Simulation summary

1. T′-phase Nd$_{2}$CuO$_{4}$: vdW-DF2 lattice parameter a 4.062 Å, unit-cell parameter c 12.561 Å; vs observed: a = 3.941, c = 12.163 Å (Nd2CuO4 type (T'))
2. orthorhombic Ba$_{3}$Ho$_{2}$P$_{4}$S$_{16}$ [#60]: r2SCAN+D3 lattice parameter a 19.075 Å, b-axis lattice constant 10.231 Å, unit-cell parameter c 12.572 Å; vs observed: a = 19.088, b = 10.248, c = 12.565 Å (293 K, diffraction, on the paper's own axes)
3. B2 ScPt [#221]: vdW-DF-cx lattice parameter a 3.263 Å; vs observed: a = 3.268 Å (diffraction)
4. quartz-type GaAsO$_{4}$: r2SCANh lattice parameter a 5.002 Å, unit-cell parameter c 11.403 Å; vs observed: a = 4.986, c = 11.375 Å (α-quartz structure, 173 K, diffraction)